Calculated properties

TaWS4, sheet by MACE-MPA-0 (machine-learned potential) (remark: without LO-TO splitting) -> highest Γ-point phonon frequency 384 cm-1
SrTiO3 (P4mm, No. 99), ε_biax = -0.8% in the (001) plane by r2SCAN -> volume 11.9 Å³/atom; vs observed: unstrained SrTiO3 (Pm-3m): volume 11.91 Å³/atom (diffraction)
LuInGa2O6 (R3), +1.6% biaxial strain in the (0001) plane by PET-MAD-S 1.6 (machine-learned potential) -> strain energy 6.755 meV atom⁻¹, direction-averaged in-plane stress σip (positive for tension) 5.863 GPa
AuNiO2 (P63/mmc, No. 194) by PBEsol -> ΔEf -0.60 eV per atom